Computed values

Calculations on Ir₂CaO₅ (P2/m, No. 10) with DFT (r2SCAN) (remark: the magnetic order is undecided) yield a maximum local magnetic moment of 0.12 Bohr magnetons, a volume magnetization μ0M of 0.00 T, an absolute value of the spin polarization at EF of 1 % and a FM stabilisation energy against the most favourable competing order of 0.0 meV per magnetic atom.
With DFT (r2SCAN), we obtain for Ir₄MnMg₃Ca₆Na₂O₂₄ (P1̄, No. 2) a maximum local magnetic moment of 2.62 Bohr magnetons, a volume magnetization μ0M of 0.08 T and a FM stabilisation energy against the most favourable competing order of -48 meV per magnetic atom.
Calculations on CrAuCuO₅ (P1̄, No. 2) with r2SCAN+U yield a formation energy per atom of -1.00 eV atom⁻¹.
With r2SCAN+rVV10, we obtain for Mg₄BAsSe₄ (Cm, No. 8) a formation energy per atom of -0.93 eV atom⁻¹.
With DFT (r2SCAN), we obtain for AlMn₃V₂ (P3̄m1, No. 164) a ρ_calc of 6.00 g cm⁻³, an energy relative to competing phases of -20 meV per atom, a cohesive energy of the solid of 4.10 eV atom⁻¹ and an electronic density of states at the Fermi level N(EF) of 0.34 per eV per atom.
With DFT (r2SCAN), we obtain for Hf3Nb5S4 (C2/m) a ρ_calc of 8.53 g cm⁻³, an energy relative to competing phases of 50 meV per atom, a cohesive energy of the solid of 6.26 eV atom⁻¹ and an electronic density of states at the Fermi level N(EF) of 0.44 per eV per atom.
Calculations on MnYTe₃ (Pnma, No. 62) with r2SCAN+rVV10 yield a maximum local magnetic moment of 4.07 Bohr magnetons, a volume magnetization μ0M of 0.34 T, an absolute value of the spin polarization at EF of 78 % and a FM stabilisation energy against the most favourable competing order of 20 meV per magnetic atom.
With r2SCAN+rVV10, we obtain for InGaSe3 (R3m) a formation energy per atom of -0.67 eV atom⁻¹.
Calculations on Zn₃AsON₃ (Cm, No. 8) with hybrid DFT (HSE06) yield a theoretical minimum vertical gap between the valence and conduction bands of 2.62 eV.
As measured, Sn (I41/amd) has a volume of 27.06 Å³/atom (298 K, diffraction). With DFT (r2SCAN), we obtain for Sn (Pm-3m) (no spin) a cell volume per atom of 28.5 Å³ per atom.
Calculations on Al2SnO5 (C2/c) with r2SCAN+rVV10 yield a formation energy per atom of -2.81 eV atom⁻¹.
Calculations on CrYS₃ (Pnma, No. 62) with r2SCAN+rVV10 yield a magnetic moment of 0.00 μB per atom.
With r2SCAN+U, we obtain for VMnMg₂O₄ (P2/m, No. 10) an E(lowest collinear) − E(spin spiral) of 4.5 meV per magnetic atom, a spin rotation per unit length along the spiral propagation direction of 430 ° per nm, a modulation period of the spiral spin structure of 8 angstrom and a deviation from collinearity of the nearest mutually rotated spins in the spin spiral of 65 degrees.
Calculations on Mo₈Ba₈O₂₃ (I4/mmm, No. 139) with DFT (r2SCAN) yield a maximum local magnetic moment of 0.91 Bohr magnetons, a volume magnetization μ0M of 0.01 T and an absolute value of the spin polarization at EF of 60 %.
With DFT (r2SCAN), we obtain for AlScSiO₅ (Pnnm, No. 58) a theoretical Eg of 5.11 eV.
Calculations on the Fe₄ZrSi₂(211) surface (Pnnm, No. 58) with DFT (r2SCAN) yield a surface energy of 2.14 J m-2.
Calculations on PbTl₅Si₃ (R3m, No. 160) with DFT (r2SCAN) yield a cell volume per atom of 29.5 Å³ per atom.
Calculations on orthorhombic LaYO3 (Pnma) with DFT (r2SCAN) yield a bulk modulus B0 of 144 GPa.
In experiments on Al3Mn2 (phase not stated), the formation enthalpy is -15.3 kcal/mol, or -0.133 eV/atom (298 K). Calculations on Al₃Mn₂ (I4/mmm, No. 139) with r2SCAN+rVV10 yield a formation energy per atom of -0.26 eV atom⁻¹.
With r2SCAN+rVV10, we obtain for CoGa2VTe6 (C2/m) a maximum local magnetic moment of 2.39 Bohr magnetons, a volume magnetization μ0M of 0.00 T, an absolute value of the spin polarization at EF of 0.00 % and a FM stabilisation energy against the most favourable competing order of -8.6 meV per magnetic atom.
Experiment gives CuLa2O4 (Cmce) an ordered moment of 0.5 μB (for Cu, neutron diffraction). With r2SCAN+U, we obtain for HTT CuLa₂O₄ a maximum local magnetic moment of 0.60 Bohr magnetons, a volume magnetization μ0M of 0.00 T and a FM stabilisation energy against the most favourable competing order of -185 meV per magnetic atom.
With r2SCAN+rVV10, we obtain for NbTi₃As₅ (P6̄2m, No. 189) a formation energy per atom of -0.67 eV atom⁻¹.
Calculations on Sb2B4O8(C2O4) (P1) with r2SCAN+rVV10 yield a formation energy per atom of -1.89 eV atom⁻¹.
Calculations on CuLiO₂ (Fd3̄m, No. 227) with hybrid DFT (HSE06) yield a magnetic moment of 0.50 μB per atom.
Calculations on WInN₃ (C2/m, No. 12) with DFT (r2SCAN) yield a formation energy per atom of -0.25 eV atom⁻¹.
With r2SCAN+U, we obtain for Sr3NiO4 (Pnnm) a formation energy per atom of -2.56 eV atom⁻¹.
Calculations on PtSe (P4₂/mmc, No. 131) (NM calculation) with r2SCAN+rVV10 yield a cell volume per atom of 21.4 Å³ per atom.
Experiment gives LiBr (NaCl structure, Fm-3m) a Young's modulus of 37.67 GPa (polycrystal, 298 K, Voigt-Reuss-Hill average of single-crystal constants, from single-crystal elastic constants). Experiment gives LiBr (rock salt, Fm-3m) a shear modulus of 14.7 GPa (300 K, Hill average of single-crystal elastic constants, ultrasonic pulse). With r2SCAN+rVV10, we obtain for wurtzite LiBr (P6₃mc, No. 186) a shear modulus μ of 7 GPa and a Young's modulus E of 19 GPa.
Calculations on Lu3Co13B2 (Cmmm) with DFT (r2SCAN) (remark: the magnetic order is undecided) yield a magnetic moment of 0.00 μB per atom.
Calculations on SrHfSnS5 (Pbam) with DFT (r2SCAN) yield a cell volume per atom of 24.5 Å³ per atom.
With r2SCAN+U, we obtain for HfTi3O5 (P21/c) a cell volume per atom of 11.5 Å³ per atom.
Calculations on ZrY₂PbO₆ (R3, No. 146) with hybrid DFT (HSE06) yield a theoretical minimum vertical gap between the valence and conduction bands of 4.10 eV.